Q: What does GGA-PBE give for thallium bismuth ditelluride (space group R3̄m)?
A: The D_calc is 7.648 g/cm^3, the average distance from each atom to its closest neighbor is 3.252 Å, the a is 4.584 Å, the cell length c is 23.93 Å and the avg. NN distance at the Bi site (6 neighbors) is 3.185 Å.
Experimentally, TlBiTe2 (R-3m) has a density of 8.06 g/cm³ (rhombohedral, experimental density) and a = 4.527 Å (X-ray diffraction).

Q: What does GGA-PBEsol give for V₂ScN₂Cl (space group P6̄m2)?
A: The D_calc is 4.875 g/cm^3, the average distance from each atom to its closest neighbor is 2.061 Å, the a is 3.009 Å, the cell length c is 9.137 Å and the avg. NN distance at the Cl site (2 neighbors) is 2.194 Å.

Q: What does GGA-PBE give for In2ScAlN4 (space group Cm)?
A: The D_calc is 5.215 g/cm^3, the average distance from each atom to its closest neighbor is 2.020 Å, the a is 12.55 Å, the unit-cell edge length b is 3.436 Å, the cell length c is 6.013 Å and the β angle of the conventional unit cell is 118.5 °.

Task: estimate the GGA-PBE result for cubic calcium zirconium trioxide.
Answer: D_calc 4.202 g/cm^3, average distance from each atom to its closest neighbor 2.240 Å, a 4.138 Å and avg. NN distance at the Zr site (6 neighbors) 2.069 Å
In the lab, it shows a = 4.02 Å (diffraction). In the lab, CaZrO3 (perovskite type, Pnma) shows a density of 4.621 g/cm³ (X-ray cell volume).

Task: estimate the r²SCAN result for BAl₃Sb₄ (space group Pmm2).
Answer: D_calc 4.484 g/cm^3, average distance from each atom to its closest neighbor 2.546 Å, a 4.185 Å, unit-cell edge length b 5.313 Å, cell length c 9.639 Å and avg. NN distance at the B site (5 neighbors) 2.484 Å

Task: estimate the rev-vdW-DF2 result for rock-salt stannous selenide (space group Fm3̄m).
Answer: D_calc 5.998 g/cm^3, average distance from each atom to its closest neighbor 3.013 Å, a 6.027 Å and avg. NN distance at the Se site (3 neighbors) 3.013 Å
In the lab, it shows a = 6.02 Å (cF8). In the lab, SnSe (orthorhombic, Pnma) shows a density of 6.18 g/cm³.

Task: estimate the PBE+D3(BJ) result for SnNbS₃Se (space group P3m1).
Answer: D_calc 5.047 g/cm^3, average distance from each atom to its closest neighbor 2.540 Å, a 3.528 Å, cell length c 11.81 Å and avg. NN distance at the Nb site (6 neighbors) 2.559 Å

Q: What does r²SCAN give for ordered Sr₀.₅Ca₀.₅HfO₃ (space group Imm2)?
A: The D_calc is 7.310 g/cm^3 and the cell length c is 5.721 Å.